formula  symmetry  system  method  remark  result  measured
TaMoCo3Ni3  Pm  -  PBE  -  ΔE$_f$ -0.2 eV per atom  -
wurtzite CdTe  P63mc  -  r²SCAN+D3(BJ)  -  C33 72.44 GPa; C44 11.20 GPa; ν$_{VRH}$ 0.356; polycrystalline P-wave velocity 3.234 km/s; speed of sound (shear waves, polycrystal) 1.531 km/s; θ$_D$ from the mean sound velocity 157.2 K  CdTe (sphalerite, F-43m): Debye temperature = 163 K (0 K); CdTe (zincblende, F-43m): Poisson's ratio = 0.41, longitudinal speed of sound = 3.4 km/s (300 K), transverse speed of sound = 1.7 km/s (300 K)
Ru2PS2Br  P21  -  PBEsol  doubtful: it includes the strain energy of another functional's geometry  ΔE$_f$ -0.5 eV per atom  -
Co2Ni2As3P  Pmm2  -  PBEsol  -  maximum distance from Ni to its first-shell neighbors 2.524 Å  -
Sr2TiNbO6  P4/mmm  +3% biaxial strain in the (001) plane, other dimensions held  MACE-MPA-0 (machine-learned potential)  without LO-TO splitting  maximum zone-center phonon frequency (no LO-TO splitting) 551 cm^-1  -
thallium pyrovanadate  P-3m1, no. 164  uniaxial strain ε = -1% along [1-100]  PBE  -  atomic volume 19 Å³ per atom  unstrained Tl4V2O7 (P-3m1): volume = 18.17 Å³/atom (293 K, diffraction)
tetragonal lead titanate  P4mm, no. 99  (100) in-plane biaxial strain of +1.5%  PBEsol+U  without LO-TO splitting  maximum zone-center phonon frequency (no LO-TO splitting) 572 cm^-1  unstrained PbTiO3 (tetragonal perovskite, P4mm): highest zone-centre phonon = 626.8 cm⁻¹ (ceramic, 300 K, unpolarised Raman)
aluminum  R-3c, no. 167  -  PW91  -  atomic volume 17 Å³ per atom  Al (Fm-3m): volume = 16.60 Å³/atom (diffraction)
wurtzite GaP  P63mc  +2.4% uniaxial strain along [11-20], other dimensions held  PBE0@PBE  -  calculated minimum direct band gap 2.544 eV  GaP (P63mc): band gap = 2.19 eV (nanostructure, film, 10 K, photoluminescence excitation)
In$_5$P$_4$As  Imm2, no. 44  -  PBE0  -  calculated band gap 1.5 eV  -
NaRb$_3$H$_4$  Pmmm, no. 47  uniaxial strain ε = -0.5% along [010]  CHGNet 0.3.0 (machine-learned potential)  -  atomic volume 23 Å³ per atom  -
Sn₄SSeTe₂  P2/m, no. 10  on the lattice of Pb4SSeTe2  HSEsol  -  calculated band gap 0.2 eV  -